Simulation summary

SrPd₂Al in Pmmn, no. 59; PBEsol (remark: without LO-TO splitting); maximum zone-center phonon frequency (no LO-TO splitting): 328 cm-1
ZnS in P3m1, -1% biaxial strain in the (10-10) plane; PBEsol (remark: without LO-TO splitting); maximum zone-center phonon frequency (no LO-TO splitting): 344 cm-1 [experiment: unstrained ZnS (F-43m): highest zone-centre phonon = 277.5 cm⁻¹ (16 K, Raman scattering)]
ilmenite-type ZnTiO₃, under biaxial strain of +1.2% in the (0001) plane; PBEsol (remark: without LO-TO splitting); maximum zone-center phonon frequency (no LO-TO splitting): 673 cm-1
hexagonal VB₂, uniaxial [0001] strain of +3%, laterally clamped; N12 (remark: without LO-TO splitting); maximum zone-center phonon frequency (no LO-TO splitting): 921 cm-1
In3GaAsPSb2 in Cm; PBEsol (remark: without LO-TO splitting); maximum zone-center phonon frequency (no LO-TO splitting): 328 cm-1
B2 FeSi, under biaxial strain of +2% in the (001) plane; HSE06 (remark: without LO-TO splitting); maximum zone-center phonon frequency (no LO-TO splitting): 301 cm-1 [experiment: unstrained FeSi (cubic B20, P213): highest zone-centre phonon = 436 cm⁻¹ (Raman scattering)]
chalcopyrite AgInSe₂ in I4̄2d, no. 122; GAM (remark: without LO-TO splitting); maximum zone-center phonon frequency (no LO-TO splitting): 177 cm-1 [experiment: highest zone-centre phonon = 219 cm⁻¹ (single crystal, polarised far-infrared reflectivity at room temperature)]
YLu₃Zr₂P₆ in Amm2, no. 38, +1.5% (010) biaxial strain, out-of-plane dimension fixed; r2SCAN (remark: without LO-TO splitting); maximum zone-center phonon frequency (no LO-TO splitting): 344 cm-1
VRh₃ in Pm3̄m, no. 221, +1.5% uniaxial deformation along [111]; r2SCAN (remark: without LO-TO splitting); maximum zone-center phonon frequency (no LO-TO splitting): 239 cm-1
NaAlAsH in P6₃mc, no. 186; PBE0 (remark: without LO-TO splitting); maximum zone-center phonon frequency (no LO-TO splitting): 1669 cm-1
Ga₄Al₄TeSe₇ in P3m1, no. 156, +1% uniaxial deformation along [112̄0]; PET-MAD-S 1.6+D3(BJ) (machine-learned potential) (remark: without LO-TO splitting); maximum zone-center phonon frequency (no LO-TO splitting): 440 cm-1
In₂AlGa₃As₆ in P1, no. 1; r2SCAN (remark: without LO-TO splitting); maximum zone-center phonon frequency (no LO-TO splitting): 353 cm-1
Cd₂HgSeTe₂ in P3m1, no. 156; PBEsol (remark: without LO-TO splitting); maximum zone-center phonon frequency (no LO-TO splitting): 165 cm-1
Ni₂AuSi in P4/mmm, no. 123; HSE06 (remark: without LO-TO splitting); maximum zone-center phonon frequency (no LO-TO splitting): 270 cm-1
AgInSn in P4₂/mmc, no. 131; HSE06 (remark: without LO-TO splitting); maximum zone-center phonon frequency (no LO-TO splitting): 146 cm-1
Ba₂SrH₃O₃Br₃ in R3, no. 146, -1% uniaxial deformation along [112̄0]; r2SCAN (remark: without LO-TO splitting); maximum zone-center phonon frequency (no LO-TO splitting): 3734 cm-1
NiCu₃Ag₂ in P3̄m1, no. 164, -1% uniaxial deformation along [0001]; PET-OMAD-S (machine-learned potential) (remark: without LO-TO splitting); maximum zone-center phonon frequency (no LO-TO splitting): 279 cm-1
ScZrRuFe in F4̄3m, no. 216, under biaxial strain of -1.5% in the (001) plane; PET-OMat-S (machine-learned potential) (remark: without LO-TO splitting); maximum zone-center phonon frequency (no LO-TO splitting): 269 cm-1
chalcopyrite CuGaS₂, uniaxial [110] strain of -3%, laterally clamped; HISS+SOC (remark: without LO-TO splitting); maximum zone-center phonon frequency (no LO-TO splitting): 397 cm-1 [experiment: unstrained CuGaS2 (chalcopyrite, I-42d): highest zone-centre phonon = 372 cm⁻¹ (Raman spectroscopy)]
MgMoCu₂ in P4/mmm, no. 123; PET-OMAD-S (machine-learned potential) (remark: without LO-TO splitting); maximum zone-center phonon frequency (no LO-TO splitting): 264 cm-1
VNi₂Ag in P4/mmm, no. 123; PBEsol (remark: without LO-TO splitting); maximum zone-center phonon frequency (no LO-TO splitting): 292 cm-1
HfTiCu in I4mm, no. 107, +1.5% uniaxial deformation along [100]; PBEsol (remark: without LO-TO splitting); maximum zone-center phonon frequency (no LO-TO splitting): 245 cm-1
Ba₂Ir₂RhAuB₄ in C222, no. 21; PBEsol (remark: without LO-TO splitting); maximum zone-center phonon frequency (no LO-TO splitting): 633 cm-1
TiPdGe in P6̄2m, no. 189, +1% uniaxial deformation along [112̄0]; PET-OMat-S (machine-learned potential) (remark: without LO-TO splitting); maximum zone-center phonon frequency (no LO-TO splitting): 243 cm-1
LaAg₂Ga₂ in I4/mmm, no. 139; SOGGA (remark: without LO-TO splitting); maximum zone-center phonon frequency (no LO-TO splitting): 231 cm-1
SrTaPt in P4/nmm, no. 129; HSE12s (remark: without LO-TO splitting); maximum zone-center phonon frequency (no LO-TO splitting): 186 cm-1
Sr₂Cd₃O₅ in Cmmm, no. 65; PBEsol (remark: without LO-TO splitting); maximum zone-center phonon frequency (no LO-TO splitting): 557 cm-1
ZnNbF₆ in P312, no. 149; MACE-MPA-0 (machine-learned potential) (remark: without LO-TO splitting); maximum zone-center phonon frequency (no LO-TO splitting): 551 cm-1
CaPtZn₂ in P4/mmm, no. 123; PBEsol (remark: without LO-TO splitting); maximum zone-center phonon frequency (no LO-TO splitting): 262 cm-1
Sn₇C in Pmm2, no. 25; HSE06 (remark: without LO-TO splitting); maximum zone-center phonon frequency (no LO-TO splitting): 523 cm-1
InAl₂B₂N₅ in Imm2, no. 44; PET-OMat-S (machine-learned potential) (remark: without LO-TO splitting); maximum zone-center phonon frequency (no LO-TO splitting): 917 cm-1
NaInSiO₄ in I4̄, no. 82; PBEsol (remark: without LO-TO splitting); maximum zone-center phonon frequency (no LO-TO splitting): 875 cm-1